Calculated properties

1. 4H-CGe, +1% biaxial strain in the (0001) plane: LDA+SOC computed Eg^dir 2.835 eV
2. cadmium mercury sulfide (CdHg₄S₅) in R3m: GGA-PBEsol cell volume per atom 25.4 Å^3/atom
3. BiO₄PS₄Ta₂ in Cm: GGA-PBEsol mass per unit volume 5.807 g/cc, mean nearest-neighbor separation 2.052 angstrom, cell parameter a 11.19 angstrom, unit-cell parameter b 6.682 angstrom, unit cell dimension c 6.990 angstrom, angle between the a and c axes of the conventional cell 119.7 degrees
4. cubic F₆K₂Si in Fm3̄m: GGA-PBE ε(0) 6.0
5. B₂Cl₈Mg in P3̄m1: PBE+D3(BJ) (remark: doubtful) harmonic average of the effective mass of holes over crystal directions 2.961 m_0
6. δ-Ni₃Ta: PET-OMat-S (machine-learned potential) cell volume per atom 12.3 Å^3/atom; vs expt.: volume = 12.22 Å³/atom (diffraction)
7. Ta4WN5 in P-6m2: r2SCAN meta-GGA mass per unit volume 15.16 g/cc, mean nearest-neighbor separation 2.215 angstrom, cell parameter a 2.933 angstrom, unit cell dimension c 14.37 angstrom, average of the 6 shortest interatomic distances from the W site 2.195 angstrom
8. zinc selenide (ZnSe), +3% biaxial strain in the (001) plane: WC computed Eg^dir 0.965 eV; vs expt.: unstrained ZnSe (zincblende, F-43m): band gap = 2.7 eV (298 K)
9. WMoO4 in P-421m: PET-MAD-S 1.6 (machine-learned potential) (remark: without LO-TO splitting) maximum zone-center phonon frequency (no LO-TO splitting) 817 cm⁻¹
10. hafnium titanium boride (Hf₃TiB₄) in Cmmm: GGA-PBE density of states N(E) averaged over approximately EF ± 0.2 eV 0.532 states/eV per atom
11. intermetallic MnFe₃ in C2/m: GGA-PBEsol (remark: doubtful: it includes the strain energy of another functional's geometry) heat of formation 0.06 eV atom⁻¹
12. Ti in Im3̄m: GGA-PBE density of states N(E) averaged over approximately EF ± 0.2 eV 2.301 states/eV per atom, Fermi velocity averaged over the Fermi surface 2.956 10⁵ m/s